DFT results

formula  symmetry  system  method  result  experiment
AgVOF5  Imm2, No. 44  -  r2SCAN+rVV10  total magnetic moment per atom 0.00 μ_B/atom  -
MnScTiO4  C2/c, No. 15  double counting: following, kelvin: 600  PBEsol+DMFT at 600 K, paramagnetic  calculated energy gap of the paramagnetic state from dynamical mean-field theory 0.5 eV; largest screened local moment along one axis from paramagnetic DMFT 4.8 Bohr magnetons; largest equal-time local moment along one axis in DMFT 4.85 Bohr magnetons  -
BaGeF6  R-3m  -  HSE06 hybrid DFT  calculated energy gap 8.51 eV  -
LiV2S4  Pnnm  double counting: fixed, kelvin: 600  PBEsol+DMFT at 600 K with a fixed double counting, paramagnetic  charge gap of the paramagnetic DMFT solution 0.0 eV; DMFT mass enhancement 1.5; γ per formula unit (DMFT) 13.0 mJ/(mol K²); largest screened local moment along one axis from paramagnetic DMFT 0.4 Bohr magnetons; largest equal-time local moment along one axis in DMFT 1.85 Bohr magnetons  -
K2Sn2O3  I213, No. 199  -  DFT (PBE)  cell volume per atom 22.1 Å³ per atom  K2Sn2O3 (R-3m): volume 21.28 Å³/atom (diffraction)
GdTaOs2  Fm-3m, No. 225  -  r2SCAN meta-GGA  density 16.89 g/cm^3; cohesive energy (E_coh) 7.17 eV atom⁻¹; electronic density of states at the Fermi level N(EF) 0.154 per eV per atom  -
Cs5TlTe2S  Amm2, No. 38  -  optB86b-vdW  density 4.85 g/cm^3; energy above the convex hull of competing phases 25 meV per atom  -
Ba3In2P4  C2/c, No. 15  -  HSE06 hybrid DFT  calculated energy gap 1.84 eV  -